LaMg₂Pd (Cmcm) by DFT-r2SCAN → linear thermal expansion coefficient αa at 300 K 9.1 ×10⁻⁶ K⁻¹, linear thermal expansion coefficient αb at 300 K 14.3 ×10⁻⁶ K⁻¹, c-axis CTE at 300 K 20.0 ×10⁻⁶ K⁻¹
C49 HfSi₂ by DFT-r2SCAN → linear thermal expansion coefficient αa at 300 K 10.1 ×10⁻⁶ K⁻¹, linear thermal expansion coefficient αb at 300 K 9.2 ×10⁻⁶ K⁻¹, c-axis CTE at 300 K 6.7 ×10⁻⁶ K⁻¹ [experiment: linear thermal expansion coefficient 8.6 10⁻⁶/K (298 K)]
tetragonal WSi2 (I4/mmm) by DFT-r2SCAN → linear thermal expansion coefficient αa at 300 K 6.0 ×10⁻⁶ K⁻¹, linear thermal expansion coefficient αb at 300 K 6.0 ×10⁻⁶ K⁻¹, c-axis CTE at 300 K 7.1 ×10⁻⁶ K⁻¹ [experiment: linear thermal expansion coefficient 7.5 10⁻⁶/K (tetragonal, single crystal, in the basal plane, 293 to 1073 K), linear thermal expansion coefficient 9.7 10⁻⁶/K (tetragonal, single crystal, along c, 293 to 1073 K)]
clinopyroxene MgGeO₃ by DFT-r2SCAN → linear thermal expansion coefficient αa at 300 K 9.2 ×10⁻⁶ K⁻¹, linear thermal expansion coefficient αb at 300 K 10.5 ×10⁻⁶ K⁻¹, c-axis CTE at 300 K 5.9 ×10⁻⁶ K⁻¹ [experiment: MgGeO3 (R-3): linear thermal expansion coefficient 6.84 10⁻⁶/K (in the basal plane, 315 K, X-ray powder diffraction), linear thermal expansion coefficient 7.77 10⁻⁶/K (333 K, X-ray powder diffraction)]
Sr₁₀(PO₄)₆S (P3̄) by DFT-r2SCAN → linear thermal expansion coefficient αa at 300 K 11.7 ×10⁻⁶ K⁻¹, linear thermal expansion coefficient αb at 300 K 11.7 ×10⁻⁶ K⁻¹, c-axis CTE at 300 K 11.4 ×10⁻⁶ K⁻¹
calcium ferrite-type MgAl2O4 (Pnma) by DFT-r2SCAN → linear thermal expansion coefficient αa at 300 K 6.0 ×10⁻⁶ K⁻¹, linear thermal expansion coefficient αb at 300 K 9.1 ×10⁻⁶ K⁻¹, c-axis CTE at 300 K 11.2 ×10⁻⁶ K⁻¹ [experiment: MgAl2O4 (cubic, Fd-3m): linear thermal expansion coefficient 7.6 10⁻⁶/K (298 K); MgAl2O4 (spinel, Fd-3m): linear thermal expansion coefficient 7.6 10⁻⁶/K]
FeCoP (Pnma) by DFT-r2SCAN → linear thermal expansion coefficient αa at 300 K 30.0 ×10⁻⁶ K⁻¹, linear thermal expansion coefficient αb at 300 K 5.2 ×10⁻⁶ K⁻¹, c-axis CTE at 300 K 8.7 ×10⁻⁶ K⁻¹
Cu₂HgSiS₄ (I4̄2m) by DFT-r2SCAN → linear thermal expansion coefficient αa at 300 K 10.9 ×10⁻⁶ K⁻¹, linear thermal expansion coefficient αb at 300 K 10.9 ×10⁻⁶ K⁻¹, c-axis CTE at 300 K 8.7 ×10⁻⁶ K⁻¹
Cu2ZnSnS4 (I-42m) by DFT-r2SCAN → linear thermal expansion coefficient αa at 300 K 8.7 ×10⁻⁶ K⁻¹, linear thermal expansion coefficient αb at 300 K 8.7 ×10⁻⁶ K⁻¹, c-axis CTE at 300 K 11.6 ×10⁻⁶ K⁻¹
Ba2ZnGe2OS6 (P-421m) by DFT-r2SCAN → linear thermal expansion coefficient αa at 300 K 9.1 ×10⁻⁶ K⁻¹, linear thermal expansion coefficient αb at 300 K 9.1 ×10⁻⁶ K⁻¹, c-axis CTE at 300 K 13.7 ×10⁻⁶ K⁻¹
η2-CuAl by DFT-r2SCAN → linear thermal expansion coefficient αa at 300 K 12.9 ×10⁻⁶ K⁻¹, linear thermal expansion coefficient αb at 300 K 13.0 ×10⁻⁶ K⁻¹, c-axis CTE at 300 K 12.7 ×10⁻⁶ K⁻¹ [experiment: linear thermal expansion coefficient 11.9 10⁻⁶/K]
orthorhombic Y2TiO5 (Pnma) by DFT-r2SCAN → linear thermal expansion coefficient αa at 300 K 7.5 ×10⁻⁶ K⁻¹, linear thermal expansion coefficient αb at 300 K 10.5 ×10⁻⁶ K⁻¹, c-axis CTE at 300 K 4.0 ×10⁻⁶ K⁻¹